Crystal & Symmetry & System & Theory & Result & experiment \\
\hline
VHfO$_{4}$ & #14 & - & PBEsol & cell parameter a 5.521 Å; length of lattice vector b 4.692 Å; lattice parameter c 5.542 Å; mass per unit volume 7.399 g/cm3; ⟨d$_{NN}$⟩ 1.937 Å; β angle of the conventional unit cell 113.4 deg & - \\
Al$_{2}$FeLuO$_{6}$ & #123 & at 2.5 GPa & PBE & cell parameter a 5.155 Å; lattice parameter c 3.657 Å; mass per unit volume 6.505 g/cm3; ⟨d$_{NN}$⟩ 1.974 Å; ⟨d⟩ from the Fe site to its 12 NNs 2.592 Å & - \\
Ni3Si & Pm-3m & - & r2SCAN & bulk modulus K 237 GPa & - \\
Ba2CdHgTe4 & Pmn21 & - & PBEsol & harmonic average of the effective mass of holes over crystal directions 0.298 m₀ & - \\
wurtzite SiGe & P63mc & - & PBEsol & E$_{f}$ 0.0 eV per atom & - \\
PdTa$_{2}$S$_{6}$ & #12 & - & r2SCAN & calculated electronic band gap 0.0 eV & PdTa2S6 (C2/m): band gap 0.82 eV (nanostructure, 3 layers) \\
ordered Hf$_{0.75}$Zr$_{0.25}$O$_{2}$ & #121 & -2.4% biaxial strain in the (100) plane & PBE & average of the two in-plane principal stresses (tension taken as positive) -10.87 GPa & - \\
ordered GaTe$_{0.5}$Se$_{0.25}$S$_{0.25}$ & #156 & - & PBE+D3(BJ) & cell parameter a 3.902 Å; lattice parameter c 16.05 Å; mass per unit volume 5.064 g/cm3; ⟨d$_{NN}$⟩ 2.495 Å & - \\